[PBEsol] VNbHf2O8F2 (Cm), external pressure of 4 GPa: calculated energy gap = 3.09 eV
[HSE06] ZnSbP (R3m), constrained to the HgSbP lattice: calculated energy gap = 0.00 eV
[rev-vdW-DF2] SbSeI (Pnma), +0.75% equibiaxial strain in (001): calculated energy gap = 1.25 eV; vs measured: unstrained SbSeI (Pnma): band gap 1.71 eV
[HSE03] Ni2CoPtSi8 (R-3m), external pressure of 6 GPa: calculated energy gap = 0.00 eV
[HSE06] Mn4N (Pm-3m), +1.6% uniaxial strain parallel to [111]: calculated energy gap = 0.00 eV
[HSE06] Ti2YLiO6 (R3), +0.5% uniaxial strain parallel to [11-20]: calculated energy gap = 4.83 eV
[B1WC] VBaAsO6 (P-31c): calculated energy gap = 2.86 eV
[HSE06] Sn5CdTe6 (C2/m), +2% equibiaxial strain in (001): calculated energy gap = 0.00 eV
[HSE06] Cu4PdCa5 (P4/mmm), constrained to the Ca5PdAg4 lattice: calculated energy gap = 0.00 eV
[HSE12] PdCu2Al3 (P4/mmm), -0.8% biaxial strain in the (001) plane: calculated energy gap = 0.00 eV
[BEEF-vdW] GaPtLaSi (Cmcm): calculated energy gap = 0.00 eV
[HSE06] CuPtSr2 (P63/mmc), -3% equibiaxial strain in (0001): calculated energy gap = 0.00 eV
[AK13] Mg4SSe2Te (R3m): calculated energy gap = 3.97 eV
[WC] Cs2SeCl2Br4 (I4/mmm): calculated energy gap = 1.95 eV
[HSE06+D3(BJ)] CH4N2Se (P21212): calculated energy gap = 3.70 eV
[HSE06] Ti2W10Al3Cu (Fmm2): calculated energy gap = 0.00 eV